Simulation summary

Sn₂HfGeN₄ [Cm, No. 8] / r2SCAN meta-GGA / lattice constant a: 9.431 Å / lattice constant b: 5.850 Å / lattice constant c: 5.280 Å / density: 7.348 g/cm³ / mean distance to the nearest neighbour: 1.977 Å / β of the conventional cell: 122.3 °
Sb₂AsP₉ [P1, No. 1] / rVV10 / lattice constant a: 5.753 Å / lattice constant b: 6.800 Å / lattice constant c: 7.244 Å / density: 3.685 g/cm³ / mean distance to the nearest neighbour: 2.352 Å
HgMg3Te4 [Amm2], +2% uniaxial strain along [001] / r2SCAN meta-GGA / lattice constant a: 4.571 Å / lattice constant b: 9.110 Å / lattice constant c: 13.19 Å / density: 4.739 g/cm³ / mean distance to the nearest neighbour: 2.808 Å / shortest distance from Hg to its first shell of neighbours: 2.849 Å
LiCa₂PSe [P4/mmm, No. 123], -4.5% biaxial strain in the (001) plane / r2SCAN meta-GGA / lattice constant a: 5.170 Å / lattice constant c: 4.488 Å / density: 2.728 g/cm³ / mean distance to the nearest neighbour: 2.616 Å / shortest distance from Ca to its first shell of neighbours: 2.585 Å / longest distance from Ca to its first shell of neighbours: 2.585 Å
Mo₂N [P6₃/mmc, No. 194] / r2SCAN meta-GGA / lattice constant a: 2.856 Å / lattice constant c: 10.21 Å / density: 9.485 g/cm³ / mean distance to the nearest neighbour: 2.164 Å [expt.: Mo2N (phase not stated): density = 9.46 g/cm³]
Ga3AlPAs3 [R3m], at 6 GPa / HSE06 hybrid DFT / lattice constant a: 3.891 Å / lattice constant c: 38.14 Å / density: 4.901 g/cm³ / mean distance to the nearest neighbour: 2.369 Å / shortest distance from As to its first shell of neighbours: 2.389 Å / longest distance from As to its first shell of neighbours: 2.406 Å
MgCdO₂ [R3m, No. 160], at 4 GPa / r2SCAN meta-GGA / lattice constant a: 3.324 Å / lattice constant c: 16.91 Å / density: 5.194 g/cm³ / mean distance to the nearest neighbour: 2.000 Å / shortest distance from Mg to its first shell of neighbours: 1.923 Å / longest distance from Mg to its first shell of neighbours: 2.004 Å
ZrRh2Cu [P4/mmm] / r2SCAN meta-GGA / lattice constant a: 4.010 Å / lattice constant c: 3.671 Å / density: 10.14 g/cm³ / mean distance to the nearest neighbour: 2.718 Å
TaNb₃Ni₂ [Amm2, No. 38], -1.6% biaxial strain in the (100) plane / r2SCAN meta-GGA / lattice constant a: 3.657 Å / lattice constant b: 4.133 Å / lattice constant c: 12.13 Å / density: 10.45 g/cm³ / mean distance to the nearest neighbour: 2.609 Å / shortest distance from Ni to its first shell of neighbours: 2.599 Å
VWB₂ [Amm2, No. 38], at 10 GPa / r2SCAN meta-GGA / lattice constant a: 2.998 Å / lattice constant b: 3.074 Å / lattice constant c: 8.148 Å / density: 11.34 g/cm³ / mean distance to the nearest neighbour: 2.031 Å / mean distance from the W site to its 7 nearest neighbours: 2.293 Å
AuCu₂ [C2/m, No. 12] / DFT (PBEsol) / lattice constant a: 9.838 Å / lattice constant b: 2.748 Å / lattice constant c: 6.178 Å / density: 13.49 g/cm³ / mean distance to the nearest neighbour: 2.534 Å / β of the conventional cell: 107.3 °
SeOF₂ [Pca2₁, No. 29], at 8 GPa / r²SCAN+D3(BJ) / lattice constant a: 5.103 Å / lattice constant b: 6.899 Å / lattice constant c: 5.645 Å / density: 4.443 g/cm³ / mean distance to the nearest neighbour: 1.686 Å / shortest distance from F to its first shell of neighbours: 1.724 Å [expt.: SeOF2 (Pca21): a = 5.65, b = 7.46, c = 6.24 Å (diffraction, on the paper's own axes)]
Pb5C4Ge [I-4m2], +1% biaxial strain in the (001) plane / r2SCAN meta-GGA / lattice constant a: 3.882 Å / lattice constant c: 28.37 Å / density: 8.984 g/cm³ / mean distance to the nearest neighbour: 2.367 Å / shortest distance from C to its first shell of neighbours: 2.324 Å / longest distance from C to its first shell of neighbours: 2.349 Å
Mg₃CdO₄ [Cmmm, No. 65] / r2SCAN meta-GGA / lattice constant a: 6.186 Å / lattice constant b: 8.718 Å / lattice constant c: 3.068 Å / density: 5.004 g/cm³ / mean distance to the nearest neighbour: 2.131 Å
Co₂GaAl [P4/mmm, No. 123] / r2SCAN meta-GGA / lattice constant a: 2.835 Å / lattice constant c: 5.651 Å / density: 7.842 g/cm³ / mean distance to the nearest neighbour: 2.452 Å
NiWO₄ [P2/c, No. 13], +1.5% biaxial strain in the (010) plane / HSE06 hybrid DFT (remark: not the ground state) / lattice constant a: 4.684 Å / lattice constant b: 5.599 Å / lattice constant c: 4.976 Å / density: 7.801 g/cm³ / mean distance to the nearest neighbour: 1.876 Å / shortest distance from Ni to its first shell of neighbours: 2.075 Å [expt.: NiWO4 (monoclinic wolframite, P2/c): a = 4.599, c = 4.907 Å (diffraction, on the paper's own axes)]
3R-Lu₂CCl₂ / r²SCAN+D3(BJ) / lattice constant a: 3.579 Å / lattice constant c: 27.12 Å / density: 7.167 g/cm³ / mean distance to the nearest neighbour: 2.536 Å / shortest distance from C to its first shell of neighbours: 2.435 Å / longest distance from C to its first shell of neighbours: 2.435 Å [expt.: a = 3.602, c = 27.16 Å (3-layer polytype, X-ray diffraction)]
Hf₂CN [I4₁/amd, No. 141] / r2SCAN meta-GGA / lattice constant a: 4.576 Å / lattice constant c: 9.208 Å / density: 13.20 g/cm³ / mean distance to the nearest neighbour: 2.275 Å
Mg₇In [P-6m2, No. 187] / r2SCAN meta-GGA (remark: doubtful: the k-mesh, or the interpolation on it, may be too coarse) / lattice constant a: 6.390 Å / lattice constant c: 5.084 Å
1T-TaSe₂, +0.8% uniaxial strain along [11-20] / r²SCAN+D3(BJ) / lattice constant a: 3.485 Å / lattice constant c: 6.269 Å / density: 8.495 g/cm³ / mean distance to the nearest neighbour: 2.589 Å / shortest distance from Ta to its first shell of neighbours: 2.589 Å / longest distance from Ta to its first shell of neighbours: 2.594 Å [expt.: unstrained TaSe2 (1T, P-3m1): density = 8.569 g/cm³; unstrained TaSe2 (CdI2 type, P-3m1): a = 3.48 Å]
CoPt₈ [I4/mmm, No. 139], at 15 GPa / r2SCAN meta-GGA (remark: doubtful: two programs disagree under PBEsol) / lattice constant a: 8.166 Å / density: 21.04 g/cm³ / longest distance from Co to its first shell of neighbours: 2.686 Å / change in volume: -4.946 %
MgAg₂GeS₄ [I-42m, No. 121] / r2SCAN meta-GGA / lattice constant a: 5.525 Å / lattice constant c: 11.74 Å / density: 4.087 g/cm³ / mean distance to the nearest neighbour: 2.342 Å
Ca₂Pd₃Si [R-3m, No. 166], +2% biaxial strain in the (11-20) plane / r2SCAN meta-GGA / lattice constant a: 5.666 Å / lattice constant c: 12.28 Å / density: 6.345 g/cm³ / mean distance to the nearest neighbour: 2.733 Å / shortest distance from Ca to its first shell of neighbours: 2.980 Å / longest distance from Ca to its first shell of neighbours: 3.404 Å
GeSi₂ [I4₁/amd, No. 141], +2.4% biaxial strain in the (001) plane / r2SCAN meta-GGA / lattice constant a: 3.990 Å / lattice constant c: 16.22 Å / density: 3.313 g/cm³ / mean distance to the nearest neighbour: 2.398 Å / shortest distance from Si to its first shell of neighbours: 2.386 Å / longest distance from Si to its first shell of neighbours: 2.422 Å